r2SCAN gives TaRh (space group Pmma) (remark: without LO-TO splitting) an ω_max(Γ) of 198 cm^-1. PET-OMAD-S (machine-learned potential) predicts that Nb₇Au (space group P4/mmm) (remark: without LO-TO splitting) has an ω_max(Γ) of 220 cm^-1. HSE06 predicts that Rh2CdZn3 (space group Cmmm) (remark: without LO-TO splitting) has an ω_max(Γ) of 217 cm^-1. rev-vdW-DF2 gives 2H-tungsten disulfide (shear strain of +2.25% between the [112̄0] and [0001] directions) (remark: without LO-TO splitting) an ω_max(Γ) of 432 cm^-1. Experiment gives unstrained WS2 (P63/mmc) a highest zone-centre phonon of 438.3 cm⁻¹ (powder, 300 K, infrared reflectance). r2SCAN predicts that Rb2CsKAg4S4 (space group C2/m) (+2% biaxial strain in the (100) plane, other dimensions held) (remark: without LO-TO splitting) has an ω_max(Γ) of 247 cm^-1. rev-vdW-DF2 gives B2 rhodium aluminide (remark: without LO-TO splitting) an ω_max(Γ) of 273 cm^-1. HSE06 gives YAuSe₂ (space group C2/m) (remark: without LO-TO splitting) an ω_max(Γ) of 253 cm^-1. vdW-DF3-opt2 gives cubic barium disilicide (+0.5% axial strain in the [001] direction) (remark: without LO-TO splitting) an ω_max(Γ) of 355 cm^-1. In the lab, BaSi2 (orthorhombic, Pnma) shows a highest zone-centre phonon of 486 cm⁻¹ (film, Raman microscopy). MACE-MPA-0 (machine-learned potential) gives YPt₅As (space group P4/mmm) (remark: without LO-TO splitting) an ω_max(Γ) of 205 cm^-1. PET-OMAD-S (machine-learned potential) predicts that Mo₂CuAl (space group I4/mmm) (remark: without LO-TO splitting) has an ω_max(Γ) of 357 cm^-1. r2SCAN predicts that titanium disulfide (TiS₂) (space group Pa3̄) (remark: without LO-TO splitting) has an ω_max(Γ) of 328 cm^-1. HSE06 predicts that Pb6SSe5 (space group C2/m) (+1% biaxial strain in the (100) plane, other dimensions held) (remark: without LO-TO splitting) has an ω_max(Γ) of 161 cm^-1. PBEsol gives V4WRu (space group Cmmm) (-2% biaxial strain in the (001) plane) (remark: without LO-TO splitting) an ω_max(Γ) of 351 cm^-1. HSE06 gives CaNi₂Zn₂ (space group I4/mmm) (remark: without LO-TO splitting) an ω_max(Γ) of 226 cm^-1. HSE06+D3(BJ) gives BaS₂O₆ (space group R3) (in the CaS₂O₆ lattice) (remark: without LO-TO splitting) an ω_max(Γ) of 1283 cm^-1. r2SCAN gives BeHgMnTe₃ (space group Imm2) (remark: not the ground state; without LO-TO splitting) an ω_max(Γ) of 427 cm^-1. r2SCAN predicts that ScSbTi₄O₁₁ (space group Cm) (remark: without LO-TO splitting) has an ω_max(Γ) of 933 cm^-1. WC predicts that RhSn (space group P63/mmc) (remark: without LO-TO splitting) has an ω_max(Γ) of 204 cm^-1. PET-OMAD-S (machine-learned potential) predicts that BaGa₂Se₂Te₂ (space group Cccm) (remark: without LO-TO splitting) has an ω_max(Γ) of 253 cm^-1. MACE-MPA-0 (machine-learned potential) gives CaPdAl₆ (space group P4/mmm) (-2.4% equibiaxial strain in (001), other strain components zero) (remark: without LO-TO splitting) an ω_max(Γ) of 402 cm^-1. PET-MAD-S 1.6 (machine-learned potential) gives KBe₄As₃ (space group P4/mmm) (remark: without LO-TO splitting) an ω_max(Γ) of 538 cm^-1. PBEsol gives ZrCo₂P₂ (space group I4/mmm) (remark: without LO-TO splitting) an ω_max(Γ) of 486 cm^-1. r2SCAN gives CdGa₄Bi₄Se (space group R3m) (in the CdGa₄Sb₄Se lattice) (remark: without LO-TO splitting) an ω_max(Γ) of 250 cm^-1. r2SCAN predicts that Hf₃Ru₂Ni (space group P4/mmm) (remark: without LO-TO splitting) has an ω_max(Γ) of 201 cm^-1. PBEsol predicts that MoAl (space group P4/nmm) (remark: without LO-TO splitting) has an ω_max(Γ) of 360 cm^-1. PBEsol gives TiRh₂ (space group Cmmm) (-0.5% equibiaxial strain in (001)) (remark: without LO-TO splitting) an ω_max(Γ) of 286 cm^-1. rVV10 gives Ta₃NbS₈ (space group R3̄m) (in the Ta₃NbSe₈ lattice) (remark: without LO-TO splitting) an ω_max(Γ) of 335 cm^-1. PBEsol predicts that LaMgPd₂Zn (space group I4̄m2) (remark: without LO-TO splitting) has an ω_max(Γ) of 264 cm^-1. PBEsol predicts that Ti6PdPt (space group Pm-3) (+2.25% biaxial strain in the (110) plane, other dimensions held) (remark: without LO-TO splitting) has an ω_max(Γ) of 285 cm^-1. r2SCAN predicts that Be₂SSe (space group P4̄m2) (remark: without LO-TO splitting) has an ω_max(Γ) of 632 cm^-1. PBEsol gives Mg₃Zn₂O₅ (space group R3̄m) (+0.8% equibiaxial strain in (0001)) (remark: without LO-TO splitting) an ω_max(Γ) of 636 cm^-1. PBEsol gives Li₂PbGeS₃Se (space group Cm) (-1% equibiaxial strain in (010)) (remark: without LO-TO splitting) an ω_max(Γ) of 394 cm^-1.